Simulation summary

crystal  symmetry  case  theory  remark  vacuum work function [eV]  experiment
TaCo2Al  P4/mmm  (110) surface, 5.9 Å film  r²SCAN  -  4.55  -
Hf3ZrSe7Te  -  sheet  GGA-PBE  doubtful  4.99  -
hexagonal PtMg2Si  No. 194  (10-10) surface plane, film 11.0 angstroms in thickness  LDA  -  3.89  -
monoclinic Nb6C5  C2/m  (110) surface, 9.0 Å film  BLYP  -  2.62  -
TiWTeSe3  -  two-dimensional crystal  WC  doubtful  5.16  -
monoclinic Co2AsSb  No. 8  (010) surface plane, film 5.5 angstroms in thickness  r²SCAN  -  4.76  -
orthorhombic copper germanium selenide  -  (010) surface plane, film 11.9 angstroms in thickness  GGA-PBE  -  4.77  -
tetragonal RhLaSi3  No. 107  (100) surface plane, film 10.6 angstroms in thickness  GGA-PBEsol  -  3.93  -
AlPt2Mg  -  (001) thin film, thickness: approx. 10 Å, indexing: ordered cell  optB88-vdW  -  3.80  -
tetragonal HgPt2Fe  No. 123  (110) surface plane, film 6.1 angstroms in thickness  LDA  -  4.89  -
B19 PtTi  No. 51  (001) surface plane, film 9.6 angstroms in thickness  GGA-PBEsol  -  3.93  -
YGa2  P6/mmm  (11-20) surface, 12.7 Å film  GGA-PBEsol  -  4.34  -
Zr3WRu2Si3  Amm2  (010) surface, 17.8 Å film  GGA-PBE  -  3.92  -
orthorhombic CuAl2  No. 47  (110) surface plane, film 6.5 angstroms in thickness  AM05  -  4.14  -
tetragonal CuSnO2  No. 99  two-dimensional crystal, 2L  LDA  doubtful  5.20  -
Ag  Fm-3m  (001) surface, 8.1 Å film  GGA-PBE  -  4.16  work function = 4.64 eV (fcc, single crystal, (001) face)
Ge4Se3Te  -  Li-on-Ge substitution (LiGe) (next to 2 Se and 1 Te) in a sheet, 1 in every 16 substituted  WC  doubtful  4.37  -
CsCl-type AlIr  -  (110) surface plane, film 4.2 angstroms in thickness  GGA-PBE  -  4.99  -
pyrite palladium diselenide  -  (100) surface plane, film 9.5 angstroms in thickness  GGA-PBEsol  -  4.81  PdSe2 (puckered pentagonal layered, Pbca): work function = 4.88 eV (film, 20 layers, Kelvin probe force microscopy)
CoCu  R-3m  (11-20) surface, 4.9 Å film  GGA-PBEsol  -  4.52  -
3R-RhCuO2  -  (10-10) surface plane, film 3.6 angstroms in thickness  PW91  -  5.52  -
tetragonal tungsten silicide  -  (110) surface plane, film 11.4 angstroms in thickness  GGA-PBEsol  -  4.39  WSi2 (I4/mmm): work function = 4.7 eV (approximate mid-value of reported values)
Cu3Au-type Ir3Sc  -  (111) surface plane, film 4.5 angstroms in thickness  GGA-PBEsol  -  4.41  -
rhombohedral AlGaAsSb  No. 160  (11-20) surface plane, film 6.3 angstroms in thickness  GGA-PBEsol  -  4.96  -